According to r2SCAN, As2O3 [No. 186] has a m_e* of 0.66 mₑ. According to LDA, NbPtAg3Pd [No. 12] (remark: doubtful: it includes the strain energy of another functional's geometry) has a formation energy of -0.06 eV/atom. Experimentally, unstrained WS2 (R3m) has a volume of 17.74 Å³/atom (diffraction). At the rev-vdW-DF2 level, WS2 [No. 187] (+0.75% (0001) biaxial strain) shows a cell volume per atom of 18.8 Å³/atom. According to r2SCAN, Ag3TeO3F3 [No. 146] has a m_e* of 0.27 mₑ. According to r2SCAN, Hg3CdS2Se2 [No. 35] has a theoretical density of 7.015 g cm⁻³, a mean nearest-neighbour (NN) spacing of 2.592 Å, an a of 8.548 Å, a unit-cell parameter b of 8.556 Å, a lattice parameter c of 6.060 Å and a mean distance between the cadmium site and the 4 closest atoms of 2.606 Å. At the HSE12s level, Cu3AgCd2Si2S4Te4 [No. 5] shows a calculated electronic band gap of 1.12 eV. At the PBEsol level, Ti4Se3S [No. 5] shows a bulk modulus K of 136 GPa. At the r2SCAN level, SrAuNiBiSb [No. 129] shows a calculated electronic band gap of 0.00 eV. At the TM level, In3Se3S [No. 166] shows a cell volume per atom of 26.3 Å³/atom. At the r2SCAN+D3(BJ) level, C5H3ClN2O2 [No. 1] (4 GPa) shows a directionally averaged hole effective mass (harmonic mean) of 4.430 mₑ and a median optical transition energy E_med of 6.356 eV. At the PBEsol level, IrIn2BiO8 [No. 65] (-0.8% (001) biaxial strain) shows an electronic DOS in a window of about ±0.4 eV centered on the Fermi energy of 0.284 states/eV per atom, an electron spin polarization in an energy window around E_F of 12.00 %, a highest spin moment of any atom of 0.786 μ_B, an E_strained − E_unstrained of 1.541 meV atom⁻¹ and a direction-averaged in-plane stress σ_ip (positive for tension) of -2.100 GPa. According to PBEsol, PtFe15 [Pm-3m] has an electronic DOS in a window of about ±0.4 eV centered on the Fermi energy of 0.904 states/eV per atom, an electron spin polarization in an energy window around E_F of 17.50 % and a highest spin moment of any atom of 2.399 μ_B.